Simulation summary

compound & symmetry & case & theory & remark & result & measured \\
\hline
ScLaP$_{2}$ & R$\bar{3}$m, no. 166 & - & HSE06 hybrid DFT & doubtful: it includes the strain energy of another functional's geometry & ΔE$_{f}$ -1.67 eV per atom & - \\
Zn$_{3}$Mg$_{2}$Te$_{2}$O$_{3}$ & P1, no. 1 & - & DFT-LDA & - & calculated lowest direct band-gap energy E$_{dir}$ 0.633 eV & - \\
CdZnSe2 & P3m1 & -2.4% biaxial strain in the (0001) plane & HSE06 hybrid DFT & - & calculated band gap E$_{g}$ 1.41 eV & unstrained CdZnSe2 (alloy, F-43m): band gap 2.1 eV (experimental value quoted from Adachi's 2009 compilation) \\
Be$_{2}$Hg$_{2}$MgS$_{5}$ & I$\bar{4}$m2, no. 119 & - & HSE06 hybrid DFT & - & calculated lowest direct band-gap energy E$_{dir}$ 2.340 eV & - \\
Ba2CuFeO3S & P4/nmm & -2.4% biaxial strain in the (100) plane & DFT (PBEsol) & - & magnetic moment per atom 0.56 μ_B/atom & - \\
ReW$_{2}$SSe$_{5}$ & Cm, no. 8 & +1.5% biaxial strain parallel to (001) & r²SCAN+D3(BJ) & - & a 5.763 Å; lattice constant b 9.914 Å; lattice parameter c 6.674 Å; mass density 8.893 g/cc; mean nearest-neighbor separation 2.467 Å; shortest Re–X distance (X in the first shell) 2.371 Å & - \\
RuPdPt6Ge4 & Pm & - & rev-vdW-DF2 & doubtful: it includes the strain energy of another functional's geometry & ΔE$_{f}$ -0.31 eV per atom & - \\
InAu$_{2}$AgSb$_{2}$ & P$\bar{4}$m2, no. 115 & - & WC & - & N(E) within ~0.2 eV of E$_{F}$ 0.349 states/eV per atom & - \\